Simulation summary

cubic CsSrCl₃ (space group Pm-3m) was studied in r2SCAN, where its electron band mass equals 0.42 m_0. Ga2AlN3 (space group P3m1) (+1% biaxial strain in the (0001) plane) was studied in PBE, where its electron band mass equals 0.19 m_0. AlN was studied in mBJ, where its electron band mass equals 0.34 m_0. defect chalcopyrite CdGa₂S₄ (space group I-4) was studied in LDA, where its electron band mass equals 0.20 m_0. Experiment gives it an electron mass of 0.19 m_e (single crystal, in the basal plane, 10 K, analysis of measured exciton spectra). Within LAK, antifluorite Na₂O (-1% uniaxial strain along [001]) is found to have an electron band mass of 0.37 m_0. YAlN₂ (space group P3m1) (-3% biaxial strain in the (0001) plane) was studied in PBEsol+SOC, where its electron band mass equals 0.27 m_0. Within PBE, β-Li₃N is found to have an electron band mass of 0.34 m_0. zinc-blende BP (space group F-43m) (at 4 GPa) was studied in GFN1-xTB (tight binding), where its electron band mass equals 0.51 m_0. As measured, BP (zincblende, F-43m) at ambient pressure has an electron mass of 0.67 m_e (300 K). otavite (CdCO₃) (space group R-3c) was studied in r2SCAN, where its electron band mass equals 0.58 m_0. O3-NaRhO₂ (space group R-3m) (-4.5% biaxial strain in the (0001) plane) was studied in PBEsol, where its electron band mass equals 0.72 m_0. half-Heusler LuNiSb (space group F-43m) was studied in LDA (remark: doubtful: the gap is so narrow that the bands may be inverted), where its electron band mass equals 0.67 m_0. Within LDA, ScAl₂GaN₄ (space group R-3m) is found to have an electron band mass of 0.46 m_0. GaAl₂PSb₂ (space group Cm) was studied in PBEsol, where its electron band mass equals 0.22 m_0. Within PW91, Bi₂O₂Se (space group I4/mmm) (+2.25% biaxial strain in the (001) plane) (remark: doubtful: the gap is so narrow that the bands may be inverted) is found to have an electron band mass of 0.15 m_0. Experimentally, unstrained Bi2O2Se (tetragonal anti-ThCr2Si2 type, I4/mmm) has an electron mass of 0.17 m_e (single crystal, in the basal plane, Shubnikov-de Haas). cubic KTaO₃ (-3.6% biaxial strain in the (001) plane) was studied in r2SCAN, where its electron band mass equals 0.40 m_0. Experiment gives unstrained KTaO3 (perovskite, Pm-3m) an electron mass of 0.8 m_e (density-of-states, Seebeck coefficient). Al₂AsSb (space group P-4m2) was studied in PBEsol, where its electron band mass equals 0.13 m_0.